At the r2SCAN+D3(BJ) level, 1T-vanadium disulfide (P-3m1, no. 164) shows a lattice parameter a of 3.248 Å, a lattice parameter c of 5.702 Å, a calculated density of 3.667 g/cm^3, an avg. NN distance r_NN of 2.352 Å and an average distance from V to its 6 nearest neighbors of 2.352 Å. Experimentally, VS2 (P-3m1) has a = 3.22 Å.
At the r2SCAN level, silicon dioxide (P21/c, no. 14) shows a lattice parameter a of 8.834 Å, a b-axis lattice constant of 7.894 Å, a lattice parameter c of 8.835 Å and a β (conventional cell) of 90.26 deg.
At the HSE12s level, a neutral Sn-on-Zr antisite in a sheet of ZrSnS4 (36-atom cell) shows an E_vac − E_VBM of 7.4 eV.
At the PET-OMat-S (machine-learned potential) level, Ga2 Mg1 Ru1 (P21/c, no. 14) shows a lowest Γ-point phonon frequency excluding acoustic modes (imaginary reported as negative) of 49.47 cm⁻¹.
At the PBEsol level, Ca1 P4 (P21/c, no. 14) shows a heat of formation of -0.5 eV/atom.
At the RS-DDH level, Nb substituting for Ta in GaTaO4 (I41md) (1 in 8) shows a calculated widest DOS gap near the Fermi level E_F of 4.371 eV and a calculated HOMO-LUMO gap of 4.371 eV. In the lab, undoped GaTaO4 (P2/c) shows a band gap of 4.61 eV (powder, diffuse reflectance).
According to r2SCAN, a Cl substitutional on C (Cl_C) (site 2 of 2) in C3 Ga2 Ta5 (R-3m, no. 166) (11.1% Cl doping) has a near-Fermi-level density of states (DOS, window half-width ≈ 0.4 eV) of 0.382 states/eV per atom.
At the r2SCAN level, Al1 Mg2 Zn3 (R-3m, no. 166) shows a lattice parameter a of 5.216 Å and a lattice parameter c of 12.69 Å.
According to rMS-RPBEl, Br1 Cs4 F3 (Pmmm, no. 47) (remark: doubtful) has a hole effective mass m_h* harmonically averaged over directions of 2.148 m0.
At the r2SCAN level, Er1 Li1 Ni1 Sn1 (F-43m, no. 216) shows a highest spin moment of any atom of 2.870 μ_B.
At the LDA level, a Br substitutional on Se (Br_Se) in N1 Se1 Ti3 (Cmcm, no. 63) (1 of 6 replaced) shows a near-Fermi-level density of states (DOS, window half-width ≈ 0.4 eV) of 0.651 states/eV per atom.
At the HISS level, the neutral As vacancy (V_As) (site 2 of 2) in As3 S2 Te1 Y6 (C2/m, no. 12) (36 atoms per supercell) shows a near-Fermi-level density of states (DOS, window half-width ≈ 0.4 eV) of 0.312 states/eV per atom.